Calculated properties

ordered K₀.₅Li₀.₅YSe₂ (Cmcm, no. 63) by r2SCAN+rVV10 → volume per atom 25.8 Å3/atom
bismuthinite (Bi₂S₃) (Pnma, no. 62) by r2SCAN+D4 → volume per atom 25.3 Å3/atom [experiment: volume 25.36 Å³/atom (diffraction)]